Simulation summary

At the HSE level, O₂₁Rb₂Si₁₀ [P1̄] shows a computed band gap of 6.32 eV.

At the r²SCAN+rVV10 level, Nb₃Ta₄Te₁₄ [Ama2] shows a computed band gap of 0.07 eV.

At the DD-r²SCANH with spin-orbit coupling level, Cd₂Cu₂GeS₁₀Zn₅ [C2] shows a computed band gap of 2.27 eV.

At the HSE level, F₇LaTi [P2₁] shows a computed band gap of 6.68 eV.

At the r²SCAN level, Bi₁₀Cu₁₂GdS₃₆ScSr₁₂ [Pm] shows a computed band gap of 1.37 eV.

At the HSE level, Ag₆Be₃BrMoSn₂Te₁₁ [Cm] shows a computed band gap of 0.24 eV.

At the HSE level, TaSbO4 [Cc] shows a computed band gap of 3.79 eV. In the lab, TaSbO4 (phase not stated) shows a band gap of 3.7 eV (powder).

According to r²SCAN, GeScSe [P4/nmm] has a computed band gap of 0.00 eV.

At the HSE level, SnIrI5 [P21] shows a computed band gap of 2.44 eV.

At the HSE level, CuScSi2O6 [C2/c] shows a computed band gap of 3.71 eV.

According to r²SCAN+rVV10, As₂P₂S₇ [P2₁/c] has a computed band gap of 2.62 eV.

At the HSE level, BeCaO₂ [I4̄2d] shows a computed band gap of 6.74 eV.

According to r²SCAN, AgInS₄Zn₂ [I4̄2m] has a computed band gap of 1.52 eV. Experiment gives Ag0.5In0.5ZnS2 (alloy) an optical gap of 1.95 eV (solid solution of ZnS and AgInS2).

At the r²SCAN level, GdBiTaV5O18 [P1] shows a computed band gap of 2.88 eV.

At the r²SCAN level, L21 AlCo₂Ta (spin polarization neglected) shows a computed band gap of 0.00 eV.

At the r²SCAN+rVV10 level, Li2Cr2O7 [P-3] shows a computed band gap of 2.23 eV.

According to HSE, H₂MgO₄Sn [Pm] has a computed band gap of 4.64 eV.

According to GW (G0W0 from r²SCAN), La₈O₃₂PdTa₆W [P1] (start: r²SCAN) has a computed band gap of 2.36 eV.

According to r²SCAN, Nd6CO7 [P312] (remark: 4f levels left out) has a computed band gap of 0.67 eV.

At the HSE level, Ba₄O₁₂TiZr₃ [I4mm] shows a computed band gap of 4.19 eV.

At the HSE level, IP₂STi₃ [P3m1] shows a computed band gap of 0.00 eV.

According to HSE, Ge₂Po₂Sr₅ [Cmce] has a computed band gap of 1.33 eV.

According to HSE, Hf₃MnO₂₄Ti₇W [P1] has a computed band gap of 2.78 eV.

At the r²SCAN+rVV10 level, Cu₂GeSe₄Zn [I4̄] shows a computed band gap of 0.33 eV. In experiments on Cu2GeSe4Zn (I-4), the band gap is 1.38 eV (powder, diffuse reflectance).